{"compound": "Au2 Cu1 Pd5", "space_group": "I4/mmm", "system": "uniaxial [100] strain of +2.25%", "method": "EAM (force field)", "atomic volume [A^3/atom]": 15.0}
{"compound": "Pt3Al", "space_group": "Pm-3m", "method": "HSE06", "atomic volume [A^3/atom]": 14.6}
{"compound": "Cd1 N1 Rh1 Sr2", "space_group": "P4/mmm", "system": "uniaxial [001] strain of +1%", "method": "SevenNet-l3i5 (machine-learned potential)", "atomic volume [A^3/atom]": 23.8}
{"compound": "scheelite-type strontium molybdate(VI)", "system": "under 12 GPa", "method": "HSE06", "atomic volume [A^3/atom]": 13.0, "observed": "SrMoO4 (I41/a) at ambient pressure: volume 14.59 Å³/atom (diffraction)"}
{"compound": "Al2 N8 Sc3 Y3", "space_group": "R3m", "method": "PET-OMAD-S (machine-learned potential)", "atomic volume [A^3/atom]": 11.6}
{"compound": "PbHg3SSe3", "space_group": "P3m1", "system": "-1.5% biaxial strain in the (0001) plane", "method": "vdW-DF", "atomic volume [A^3/atom]": 33.4}
{"compound": "Nb5 W2", "space_group": "I4/mmm", "method": "PBEsol", "atomic volume [A^3/atom]": 16.9}
{"compound": "Mn2 Nb1 Ni4 Ta1", "space_group": "P4/mmm", "system": "uniaxial [001] strain of -0.5%", "method": "r2SCAN", "atomic volume [A^3/atom]": 12.7}
{"compound": "Bi2 Se3 Sn3 Te3", "space_group": "C2/m", "system": "biaxial ε_∥ = +2%, (010) plane", "method": "MACE-MPA-0 (machine-learned potential)", "atomic volume [A^3/atom]": 32.8}
{"compound": "Mg8Cu5AuGe2", "space_group": "C2/m", "system": "at 2 GPa", "method": "r2SCAN", "atomic volume [A^3/atom]": 15.8}
{"compound": "Co2 La6 Pd1", "space_group": "P-31c", "method": "BEEF-vdW", "atomic volume [A^3/atom]": 32.3}
{"compound": "CsPbCO3H", "space_group": "P-6m2", "system": "under 1.5 GPa", "method": "LDA", "atomic volume [A^3/atom]": 16.2}
{"compound": "L12 ZrIr3", "space_group": "Pm-3m", "system": "under 2 GPa", "method": "SCAN", "atomic volume [A^3/atom]": 14.9, "observed": "ZrIr3 (Pm-3m) at ambient pressure: volume 15.29 Å³/atom (diffraction)"}
{"compound": "In2 Se2 Sn1 Te2", "space_group": "I-4m2", "method": "PET-OMat-S (machine-learned potential)", "atomic volume [A^3/atom]": 30.4}
{"compound": "As1 Ga5 In1 Sb5", "space_group": "P3m1", "system": "uniaxial [0001] strain of -1.2%", "method": "r2SCAN", "atomic volume [A^3/atom]": 28.6}
{"compound": "MnSO4", "space_group": "Cmcm", "system": "-2.4% biaxial strain in the (001) plane", "method": "PET-OMat-S (machine-learned potential)", "atomic volume [A^3/atom]": 12.3, "observed": "unstrained MnSO4 (Cmcm): volume 12.09 Å³/atom (diffraction)"}